PBEsol run on orthorhombic YInO3 in Pna21, in the unit cell of BiInO3 finished: static permittivity = 22.0 [experimental value: unstrained YInO3 (hexagonal, P63cm): static permittivity = 10 (298 K, impedance analysis)]
HSEsol run on HgSnSe in P3m1 finished: volume = 26.5 Å³ per atom
r2SCAN run on orthorhombic ZnSb2 in Pna21 finished: computed smallest direct gap = 0.997 eV
MACE-MPA-0 (machine-learned potential) run on BaNb2O6 in C2/m finished: volume = 16.4 Å³ per atom [experimental value: BaNb2O6 (P21/c): volume = 13.86 Å³/atom (diffraction)]
HSE06 run on TaPt2 in Immm (remark: without LO-TO splitting) finished: top optical phonon = 175 cm⁻¹
r2SCAN run on hexagonal Mo4AlSiN2 in P-6m2, in the unit cell of Ti4AlSiN2 finished: mean distance to the nearest neighbour = 2.268 Å, mean distance from the Mo site to its 3 nearest neighbours = 2.145 Å
AM05 run on hexagonal WCo5 in P-62m, in the unit cell of CuCo5 finished: density of states within about 0.2 eV of the Fermi level = 1.178 states/eV per atom, spin polarisation near the Fermi level = -19.52 %, largest spin moment on one atom = 0.703 μB
HSE06 run on monoclinic MgSi in P21/m finished: computed band gap = 0.00 eV
PBEsol run on In2Te in R-3m, at 8 GPa (remark: without LO-TO splitting) finished: top optical phonon = 163 cm⁻¹
mBEEF run on RuCu in Pmma (remark: doubtful: it includes the strain energy of another functional's geometry) finished: energy of formation = 0.30 eV per atom
HSE06+D3(BJ) run on Ga2SeS in R3m, -1% uniaxial strain along [1-100] finished: volume = 22.1 Å³ per atom
MACE-MPA-0 (machine-learned potential) run on orthorhombic Ti3InN in Cmmm finished: bulk modulus = 114 GPa
WC run on trigonal Cs3NaMoWO8 in P3m1, (0001) in-plane biaxial strain of -1% finished: computed band gap = 4.67 eV
HSE06 run on rhombohedral Ga3AlPAs3 in R3m, (11-20) in-plane biaxial strain of +2.4% finished: computed smallest direct gap = 1.362 eV, energy relative to the unstrained cell = 13.09 meV/atom, mean in-plane stress, positive in tension = 3.800 GPa
PBEsol run on monoclinic AlInGa2Sb3As in Cm finished: elastic Debye temperature = 254.2 K
PBEsol+D3 run on KHS in P21/m, -2.4% biaxial strain in the (001) plane finished: volume = 20.8 Å³ per atom